{"compound": "PbZnBeSiAs4", "space_group": "I-4", "method": "r2SCAN", "ρ_calc [g/cm3]": 5.612, "average distance from each atom to its closest neighbor [angstrom]": 2.385, "a [angstrom]": 5.613, "c [angstrom]": 11.44, "mean Pb-site bond distance (CN = 4) [angstrom]": 2.677}
{"compound": "AlKSe2", "space_group": "R-3m", "method": "r2SCAN", "ρ_calc [g/cm3]": 3.904, "average distance from each atom to its closest neighbor [angstrom]": 2.765, "a [angstrom]": 3.818, "c [angstrom]": 22.64, "mean K-site bond distance (CN = 6) [angstrom]": 3.252}
{"compound": "InMn2SbO6", "space_group": "R3", "method": "r2SCAN", "remark": "not the ground state", "ρ_calc [g/cm3]": 6.191, "average distance from each atom to its closest neighbor [angstrom]": 2.030, "a [angstrom]": 5.395, "c [angstrom]": 14.12, "mean Mn-site bond distance (CN = 6) [angstrom]": 2.223}
{"compound": "InAg2Lu", "space_group": "I4/mmm", "method": "PBEsol", "ρ_calc [g/cm3]": 10.66, "average distance from each atom to its closest neighbor [angstrom]": 2.946, "mean Lu-site bond distance (CN = 8) [angstrom]": 2.946}
{"compound": "Sc2C", "space_group": "R-3m", "method": "r2SCAN", "ρ_calc [g/cm3]": 3.170, "average distance from each atom to its closest neighbor [angstrom]": 2.291, "a [angstrom]": 3.342, "c [angstrom]": 16.56, "mean Sc-site bond distance (CN = 3) [angstrom]": 2.291, "expt.": "a = 3.337, c = 16.346 Å (295 K, powder X-ray diffraction)"}
{"compound": "BiCdCaK2Sb", "space_group": "I212121", "method": "HSE06", "ρ_calc [g/cm3]": 4.325, "average distance from each atom to its closest neighbor [angstrom]": 3.284, "a [angstrom]": 7.116, "lattice parameter b [angstrom]": 7.120, "c [angstrom]": 17.02, "average distance from Sb to its 4 nearest neighbors [angstrom]": 3.068}
{"compound": "Bi3GaSeTe5", "space_group": "Pm", "method": "r2SCAN+rVV10", "ρ_calc [g/cm3]": 7.223, "average distance from each atom to its closest neighbor [angstrom]": 2.901, "a [angstrom]": 7.467, "lattice parameter b [angstrom]": 4.200, "c [angstrom]": 10.59, "conventional unit cell angle β [°]": 101.8}
{"compound": "InAgGeTeS3", "space_group": "P1", "method": "PBEsol", "ρ_calc [g/cm3]": 4.724, "average distance from each atom to its closest neighbor [angstrom]": 2.361, "a [angstrom]": 5.834, "lattice parameter b [angstrom]": 6.010, "c [angstrom]": 6.440, "average distance from S to its 3 nearest neighbors [angstrom]": 2.417}
{"compound": "AsSO3F", "space_group": "P21/m", "method": "PBEsol", "ρ_calc [g/cm3]": 2.895, "average distance from each atom to its closest neighbor [angstrom]": 1.624, "a [angstrom]": 4.628, "lattice parameter b [angstrom]": 6.553, "c [angstrom]": 6.589, "conventional unit cell angle β [°]": 92.86}
{"compound": "PbPd5", "space_group": "R32", "method": "r2SCAN", "ρ_calc [g/cm3]": 12.65, "average distance from each atom to its closest neighbor [angstrom]": 2.809, "a [angstrom]": 4.890, "c [angstrom]": 14.06, "mean Pb-site bond distance (CN = 12) [angstrom]": 2.841}
{"compound": "MgTiPt2", "space_group": "P4/mmm", "method": "r2SCAN", "ρ_calc [g/cm3]": 12.41, "average distance from each atom to its closest neighbor [angstrom]": 2.744, "a [angstrom]": 2.895, "c [angstrom]": 7.381, "mean Ti-site bond distance (CN = 12) [angstrom]": 2.786}
{"compound": "ZnHg2Cd2Se5", "space_group": "R3m", "method": "r2SCAN", "ρ_calc [g/cm3]": 6.475, "average distance from each atom to its closest neighbor [angstrom]": 2.599, "a [angstrom]": 4.280, "c [angstrom]": 52.69, "mean Se-site bond distance (CN = 4) [angstrom]": 2.627}
{"compound": "Cu6RhAg3", "space_group": "Pm", "method": "PBEsol", "ρ_calc [g/cm3]": 10.07, "average distance from each atom to its closest neighbor [angstrom]": 2.551, "a [angstrom]": 4.680, "lattice parameter b [angstrom]": 2.672, "c [angstrom]": 10.76, "conventional unit cell angle β [°]": 98.31}
{"compound": "ordered InP0.75As0.25", "space_group": "P-43m", "method": "r2SCAN", "ρ_calc [g/cm3]": 4.931, "average distance from each atom to its closest neighbor [angstrom]": 2.572, "a [angstrom]": 5.955, "mean As-site bond distance (CN = 4) [angstrom]": 2.619}
{"compound": "HgPbSeTe", "space_group": "P-6m2", "method": "r2SCAN+rVV10", "ρ_calc [g/cm3]": 6.706, "average distance from each atom to its closest neighbor [angstrom]": 2.839, "a [angstrom]": 4.933, "c [angstrom]": 14.44, "mean Pb-site bond distance (CN = 4) [angstrom]": 2.930}
{"compound": "Pt4Ir", "space_group": "I4/m", "method": "r2SCAN", "ρ_calc [g/cm3]": 21.45, "average distance from each atom to its closest neighbor [angstrom]": 2.755, "a [angstrom]": 6.199, "c [angstrom]": 3.918, "mean Ir-site bond distance (CN = 12) [angstrom]": 2.766}
{"compound": "ZrPbO3", "space_group": "R-3", "method": "r2SCAN", "ρ_calc [g/cm3]": 6.586, "average distance from each atom to its closest neighbor [angstrom]": 2.132, "a [angstrom]": 5.549, "expt.": "ZrPbO3 (Pbam): density 8.3 g/cm³"}
{"compound": "BeZn3Te4", "space_group": "P-43m", "system": "+3% biaxial strain in the (001) plane", "method": "r2SCAN", "ρ_calc [g/cm3]": 5.350, "average distance from each atom to its closest neighbor [angstrom]": 2.570, "min. Be–1NN distance [angstrom]": 2.513, "maximum distance from Be to its first-shell neighbors [angstrom]": 2.513, "ε_⊥ (normal to the (001) plane) [%]": -3.123}
{"compound": "HfGeN2O", "space_group": "I4mm", "method": "r2SCAN", "ρ_calc [g/cm3]": 6.468, "average distance from each atom to its closest neighbor [angstrom]": 1.891, "a [angstrom]": 3.816, "c [angstrom]": 10.41, "mean Ge-site bond distance (CN = 5) [angstrom]": 1.960}
{"compound": "Sn3CSi", "space_group": "R3m", "method": "r2SCAN", "ρ_calc [g/cm3]": 5.569, "average distance from each atom to its closest neighbor [angstrom]": 2.322, "a [angstrom]": 3.722, "c [angstrom]": 59.08, "mean C-site bond distance (CN = 4) [angstrom]": 2.208}
{"compound": "ScY3Ag2", "space_group": "P4/mmm", "method": "r2SCAN", "ρ_calc [g/cm3]": 5.704, "average distance from each atom to its closest neighbor [angstrom]": 3.175, "a [angstrom]": 3.600, "c [angstrom]": 11.85, "mean Sc-site bond distance (CN = 12) [angstrom]": 3.469}
{"compound": "RbPtO6Cl", "space_group": "P312", "method": "r2SCAN", "ρ_calc [g/cm3]": 5.193, "average distance from each atom to its closest neighbor [angstrom]": 1.867, "a [angstrom]": 4.896, "c [angstrom]": 6.347, "mean Cl-site bond distance (CN = 6) [angstrom]": 1.713}
{"compound": "TiLiNO", "space_group": "P-6m2", "method": "r2SCAN", "ρ_calc [g/cm3]": 3.515, "average distance from each atom to its closest neighbor [angstrom]": 1.962, "a [angstrom]": 3.399, "c [angstrom]": 4.005, "mean Ti-site bond distance (CN = 5) [angstrom]": 1.978}
{"compound": "CdMg2O3", "space_group": "P42/mmc", "method": "r2SCAN", "ρ_calc [g/cm3]": 3.538, "average distance from each atom to its closest neighbor [angstrom]": 2.012, "a [angstrom]": 5.751, "c [angstrom]": 5.933, "mean Cd-site bond distance (CN = 4) [angstrom]": 2.164}
{"compound": "LaY2CuO6", "space_group": "Pm", "method": "r2SCAN", "ρ_calc [g/cm3]": 5.889, "average distance from each atom to its closest neighbor [angstrom]": 2.034, "a [angstrom]": 3.768, "lattice parameter b [angstrom]": 5.460, "c [angstrom]": 6.704, "conventional unit cell angle β [°]": 103.2}
{"compound": "NbTe", "space_group": "P-6m2", "method": "r2SCAN", "ρ_calc [g/cm3]": 8.447, "average distance from each atom to its closest neighbor [angstrom]": 2.815, "a [angstrom]": 3.684, "c [angstrom]": 3.688, "mean Te-site bond distance (CN = 6) [angstrom]": 2.815}
{"compound": "PdCo4Sc5", "space_group": "P4/mmm", "method": "r2SCAN", "ρ_calc [g/cm3]": 6.089, "c [angstrom]": 16.23, "mean Pd-site bond distance (CN = 8) [angstrom]": 2.854}
{"compound": "Ba4Au2CuAgAs4", "space_group": "Imm2", "method": "r2SCAN", "ρ_calc [g/cm3]": 7.228, "average distance from each atom to its closest neighbor [angstrom]": 2.866, "a [angstrom]": 4.533, "lattice parameter b [angstrom]": 18.25, "c [angstrom]": 7.856, "average distance from Cu to its 3 nearest neighbors [angstrom]": 2.546}
{"compound": "BaTeBr", "space_group": "Immm", "method": "r2SCAN", "ρ_calc [g/cm3]": 4.765, "average distance from each atom to its closest neighbor [angstrom]": 3.122, "a [angstrom]": 4.863, "lattice parameter b [angstrom]": 6.272, "c [angstrom]": 15.76, "average distance from the Te site to the atoms in its nearest-neighbour shell [angstrom]": 2.799}
{"compound": "NiCuO2", "space_group": "Pmmm", "method": "PBEsol", "ρ_calc [g/cm3]": 7.181, "average distance from each atom to its closest neighbor [angstrom]": 2.072, "a [angstrom]": 2.925, "lattice parameter b [angstrom]": 2.936, "c [angstrom]": 4.153, "mean Cu-site bond distance (CN = 6) [angstrom]": 2.074}
{"compound": "Sn3Cd2HgTe6", "space_group": "P3m1", "method": "HSE06", "ρ_calc [g/cm3]": 5.309, "average distance from each atom to its closest neighbor [angstrom]": 2.905, "a [angstrom]": 4.570, "c [angstrom]": 26.75, "mean Sn-site bond distance (CN = 4) [angstrom]": 3.160}
{"compound": "KHgF", "space_group": "P4/nmm", "method": "r2SCAN", "ρ_calc [g/cm3]": 5.893, "average distance from each atom to its closest neighbor [angstrom]": 2.748, "a [angstrom]": 3.678, "c [angstrom]": 10.78, "mean K-site bond distance (CN = 5) [angstrom]": 2.609}